Crystal, Space group, Case, Method, Remark, Result, measured
RbNb₄O₅F, P4/mmm, keeping the KNb₄O₅F lattice, PBEsol, -, N(E) within ~0.4 eV of E_F 0.236 states/eV per atom, -
ordered Sn₀.₃₇₅Si₀.₆₂₅, P-43m, -, PBEsol, -, elastic constant C44 51.95 GPa, -
BaCaNb2O6, P4/mmm, -, LDA, doubtful, N(E) within ~0.2 eV of E_F 0.247 states/eV per atom, -
ordered Mg₀.₂₅Cd₀.₂₅Zn₀.₅O, P3m1, biaxially strained by +2.25% in the (0001) plane, MACE-MPA-0 (machine-learned potential), -, volume 13.7 A^3/atom, -
tetragonal rutile SnO₂, -, pressure: 4 GPa, PBEsol, -, ρ 6.954 g/cm3; mean nearest-neighbour distance 2.050 angstrom; ⟨d⟩ from the Sn site to its 4 NNs 2.057 angstrom, "SnO2 (cassiterite, P42/mnm) at ambient pressure: density = 6.99 g/cm³ (pure material)"
cubic perovskite CsCdCl₃, -, -, SevenNet-0 (machine-learned potential), -, shear modulus (VRH average) 12.12 GPa; isotropic Young's modulus in the Voigt–Reuss–Hill (VRH) scheme 32.19 GPa; elastic constant C11 51.28 GPa; elastic constant C12 21.09 GPa; elastic constant C44 10.46 GPa; Voigt-Reuss-Hill Poisson ratio ν_VRH 0.328, -
3R-MoSSe, -, -, r2SCAN+D3(BJ), -, volume 19.0 A^3/atom, -
CoNi3Ge2Si2, Pm, "+1.5% uniaxial strain along [001], other dimensions held", r²SCAN, -, N(E) within ~0.2 eV of E_F 0.291 states/eV per atom, -
wurtzite AlP, P6₃mc, pressure: 3 GPa, HSE06@PBE, -, calculated band gap 2.65 eV, "AlP (phase not stated) at ambient pressure: band gap = 2.5 eV (indirect, at low temperature)"
LaAlInN₃, P3m1, -, GW (G0W0@PBE), -, calculated band gap 1.02 eV, -
Sn₃Zr₂TiO₉, Amm2, -, PBEsol, -, heat of formation -2.44 eV/atom, -
LiSbS3, R3c, -, PBE, -, min. optical phonon freq. at Γ (imag. as negative) 90.78 1/cm, -
KMgSb, P4/nmm, biaxially strained by -4.5% in the (110) plane, HSE06@PBE, -, calculated band gap 1.82 eV, -
SnSi₂, P6/mmm, -, GFN1-xTB (tight binding), doubtful: it relaxed to a cell whose proportions differ from the given one's by over 8%, volume 17.1 A^3/atom, -
Pb3Zr2S7, I4/mmm, -, PBE, doubtful, reciprocal of the direction-averaged inverse hole effective mass 0.896 m0, -
In3GaSe3S, -, "sheet, -1.5% biaxial strain in its plane", r²SCAN, doubtful, valence band maximum below the vacuum level 6.37 eV, -
ordered NiSi₀.₂₅Ge₀.₇₅, Pm, -, MACE-MPA-0 (machine-learned potential), -, volume 13.3 A^3/atom, -
ordered Si₀.₅Ge₀.₃₇₅Sn₀.₁₂₅, Pmm2, -, LDA, -, a-axis lattice constant 3.968 angstrom; unit-cell edge length b 3.969 angstrom; lattice parameter c 11.25 angstrom; ρ 4.207 g/cm3; mean nearest-neighbour distance 2.410 angstrom, -
CsAuTe, Pmma, -, PBEsol, -, calculated minimum vertical band gap 1.044 eV, -
chalcopyrite CuInSe₂, -, +3% uniaxial strain parallel to [110], PBE, -, a-axis lattice constant 5.961 angstrom; lattice parameter c 11.58 angstrom; ρ 5.433 g/cm3; mean nearest-neighbour distance 2.503 angstrom; shortest bond length from Cu to its first coordination sphere 2.453 angstrom; longest Cu bond length in the first coordination shell 2.467 angstrom, "unstrained CuInSe2 (chalcopyrite, I-42d): a = 5.78, c = 11.6 Å (300 K), density = 5.77 g/cm³"
Al₂Ga₄P₃As₃, P1, -3% uniaxial strain parallel to [010], PET-MAD-S 1.6+D3(BJ) (machine-learned potential), -, "elastic strain energy 7.016 meV/atom; uniaxial stress (+ tensile, − compressive) -3.518 GPa", -
2H-SiC, P6₃mc, biaxially strained by -0.5% in the (0001) plane, PBE, without LO-TO splitting, ω_max(Γ) 820 1/cm, "unstrained SiC (3-layer polytype, F-43m): highest zone-centre phonon = 795 cm⁻¹ (Raman)"
MgHgZnTe3, Cm, -, HSE06@PBE, -, calculated minimum vertical band gap 1.571 eV, -
TiSiO₄, Cmmm, -, SCAN, -, electron band mass 0.90 m0, -